DFT results

[HSE06] hexagonal Zr2V3Ir (space group P6_3/mmc), (10-10) surface, 4.4 Å thin film: density of states within about 0.2 eV of the Fermi level = 0.584 states/eV per atom
[r²SCAN] thorium nitride iodide (ThNI), two-dimensional structure: ionization energy = 6.21 eV
[r²SCAN] YInSe2 (space group R-3m), neutral H interstitial, 28-atom cell, from the pure elements: formation energy = 1.47 eV
[HSE06] YAlO3 (space group Pnma), Fe substituting for Al, 1 in 8 (remark: doubtful: two programs disagree under PBEsol): substitution energy = 3.82 eV
[r²SCAN] Co3Cu, (11-20)-oriented slab, ~7 Å thick ({110} of the parent cubic lattice), outermost Cu replaced by Pd: density of states within about 0.2 eV of the Fermi level = 0.758 states/eV per atom, spin polarisation near the Fermi level = -57.27 %, largest spin moment on one atom = 2.094 μB
[HSE06] tetragonal Ga2Al3N5 (space group I-4m2), aluminum-site lead (Pb(Al)) (site 1 of 2), sublattice concentration 1/15: computed widest gap near the Fermi level = 2.291 eV, computed gap between filled and empty levels = 0.845 eV, net spin moment of the cell = 1 μB, largest spin moment on one atom = 0.155 μB; vs expt.: Ga2Al3N5 (alloy, P63mc): band gap = 5.0 eV (film, 10 K, band-edge photoluminescence peak)
[r²SCAN] rhombohedral Ge2SeTe (space group R3m): electron effective mass = 0.24 electron masses
[DD-r2SCANH] B1 barium oxide, oxygen-site silicon (Si(O)), x_Si = 3.7%: net spin moment of the cell = 2 μB, largest spin moment on one atom = 0.478 μB
[r²SCAN] tetragonal Fe2CoPd3 (space group P4/mmm), (1 1 0) surface, 3.7 Å thin film: surface energy = 1.87 J/m²
[r²SCAN] CaPdRuGe2 (space group I-4m2), neutral Ca vacancy, 25-atom cell: density of states within about 0.4 eV of the Fermi level = 0.401 states/eV per atom
[HSE06] trigonal Ba3Hf2MnO9 (space group P-3m1), neutral hydrogen at an interstitial site (H(i)), 30-atom supercell, elemental reference states: formation energy = -0.14 eV
[PBEsol] Tl4InI5, (010) film, about 10 Å thick, with Au for the outermost In: electron affinity = 3.90 eV
[HSE06] rhombohedral La2Ru3Ni (space group R-3m), lanthanum-site hafnium (Hf(La)), sublattice concentration 1/8: substitution energy = -0.05 eV
[HSE06] TiMo2Si6 (space group C222): formation energy = -0.54 eV per atom
[SOGGA] orthorhombic Ag2PO4 (space group Fddd), (0 0 1) surface, 14.8 Å thin film (remark: doubtful: it includes the strain energy of another functional's geometry): surface energy = 0.77 J/m²
[LAK] monoclinic Mg3Cd2HgTe6 (space group Cm), neutral tellurium vacancy (V(Te)) (site 6 of 6), 36 atoms/cell: computed widest gap near the Fermi level = 1.548 eV, computed gap between filled and empty levels = 1.548 eV
[PBEsol] orthorhombic SrSn2Te3 (space group Pmc2_1): transverse speed of sound in a polycrystal = 1.735 km/s, elastic Debye temperature = 180.2 K
[SCAN+rVV10] NbPd, (101) film, about 9 Å thick ({111} on the underlying cubic axes), with Cd for the outermost Nb: density of states within about 0.2 eV of the Fermi level = 0.714 states/eV per atom
[LDA] PuGa6 (space group P4/nbm), Al substituting for Ga (5-fold site), 1 in 24 (remark: not the ground state): density of states within about 0.4 eV of the Fermi level = 1.178 states/eV per atom, spin polarisation near the Fermi level = 74.35 %, net spin moment of the cell = 21.64 μB, largest spin moment on one atom = 4.975 μB
[rVV10] tetragonal Nb2Te (space group P4/nmm), two-dimensional structure, 1 layer thick: cleavage energy = 0.57 J/m²
[PBEsol+U+SOC] DyCd2 (space group P6/mmm): magnetic moment = 1.77 μB per atom
[LDA] trigonal In8TeS2Se5 (space group P3m1), sulfur-site phosphorus (P(S)) (site 1 of 2), sublattice concentration 1/6 (remark: doubtful): net spin moment of the cell = 0.122 μB, largest spin moment on one atom = 0.055 μB
[r²SCAN] cubic ZrRuFeSn (space group P-43m): volume = 15.8 Å³ per atom
[PET-MAD-S 1.6 (machine-learned potential)] TaNb5W2 (space group I4/mmm), (100) surface, 4.6 Å film: surface energy = 2.59 J/m²